## MoSi2-type Hf2Cu [I4/mmm], +1.6% biaxial strain in the (001) plane
SevenNet-l3i5 (machine-learned potential) results
volume: 19 Å³ per atom
measured: unstrained Hf2Cu (I4/mmm): volume = 18.64 Å³/atom (diffraction)